DFT results

- CaPtAs2O8 in C2/m, No. 12, +2% (001) biaxial strain: r²SCAN volume 13.2 Å³ per atom
- Ag2PbBr4 in C2/m, No. 12: GFN1-xTB (tight binding) (remark: doubtful: it relaxed to a cell whose proportions differ from the given one's by over 8%) bulk modulus 30 GPa
- Hg2AsI2 in P-1, at 8 GPa: PET-MAD-S 1.6+D3(BJ) (machine-learned potential) lowest optical phonon at the zone centre (negative if imaginary) 30.22 cm⁻¹
- Al5Bi3Se3 in Pmm2, No. 25: PET-MAD-S 1.6 (machine-learned potential) volume 30.2 Å³ per atom
- WTi5 in R32, No. 155: EAM (force field) (remark: without LO-TO splitting) top optical phonon 285 cm⁻¹
- hexagonal diamond Si in P63/mmc, -3% biaxial strain in the (10-10) plane: HSE06 (remark: doubtful: the step to a band edge, which was taken from another method's bands, may not hold here) calculated band gap 0.39 eV [experimental value: unstrained Si (4-layer polytype, P63/mmc): band gap = 1.2 eV (optical transmission)]
- In4AsPSb2 in I-4, No. 82, -1% uniaxial deformation along [001]: r²SCAN (remark: without LO-TO splitting) top optical phonon 300 cm⁻¹
- BiSbAs2 in R3m, No. 160, +1% [1-100] uniaxial strain, lateral dimensions fixed: HSE06+D3(BJ) calculated band gap 0.00 eV
- ZnAu2Al in P4/mmm, No. 123: r²SCAN energy of formation -0.26 eV per atom
- In3Ga3SSe5 in Cm, No. 8, +1.5% (001) biaxial strain: r²SCAN+D3(BJ) energy relative to the unstrained cell 2.076 meV/atom, mean in-plane stress, positive in tension 0.806 GPa
- SrMgPt2Al in I-4m2, No. 119: PBEsol lowest optical phonon at the zone centre (negative if imaginary) 91.36 cm⁻¹
- Mg5TaO6 in C2/m: PBEsol (remark: doubtful: a missing or small moment may come from starting with too little spin, or none; without LO-TO splitting) top optical phonon 542 cm⁻¹
- BaAu2Ga2 in I4/mmm, No. 139: PBEsol lowest optical phonon at the zone centre (negative if imaginary) 58.89 cm⁻¹
- Gd3GaO in Pm-3m, No. 221: HSE06 (remark: not the ground state) calculated band gap 0.00 eV
- Mo2SSeTe2 in Pm, No. 6: MS-B86bl calculated band gap 0.00 eV
- K2ZnGeCl6 in R3: PET-OMat-S (machine-learned potential) (remark: without LO-TO splitting) top optical phonon 331 cm⁻¹